With DFT-PBEsol, we obtain for NiRh4 (No. 166) a computed band gap Eg of 0.0 eV.
With TASK, we obtain for GeSn2S3Se3 (R3) (on the lattice of HfSn2S3Se3) a computed band gap Eg of 1.5 eV.
Calculations on C3H20Cl2N2O5Pt (P-1) (at 2 GPa) with HSE06+D3(BJ) yield a computed band gap Eg of 3.8 eV.
Calculations on NaV2S2O (P4/mmm) with DFT-HSE06 yield a computed band gap Eg of 0.0 eV.
With DFT-PBEsol, we obtain for Nb4W2CoAg (R-3m) a computed band gap Eg of 0.0 eV.
With DFT-HSE06, we obtain for TaSrNO2 (No. 26) a computed band gap Eg of 2.3 eV. When TaSrNO2 (alloy, I4/mcm) is measured, the band gap is 2.2 eV.
With GW (G₀W₀@r2SCAN), we obtain for C2N2 (No. 61) ((001) in-plane biaxial strain of +2%, no out-of-plane cell relaxation) a computed band gap Eg of 9.2 eV.
With HISS, we obtain for Cu7Fe (No. 225) (remark: not the ground state) a computed band gap Eg of 0.0 eV.
With vdW-DF3-opt2, we obtain for YZnSn2 (P4/nmm) a computed band gap Eg of 0.0 eV.
Calculations on Cs3RbNa2BiAs (P3m1) with sX-LDA yield a computed band gap Eg of 0.2 eV.
With sX-LDA, we obtain for BiAs2InSe2Te4 (Pm) (+3% biaxial strain in the (001) plane) a computed band gap Eg of 0.3 eV.
Calculations on Cr2Ti2HfN5 (No. 160) ((0001)-plane biaxial strain: +0.8%) with DFT (LDA) yield a computed band gap Eg of 0.0 eV.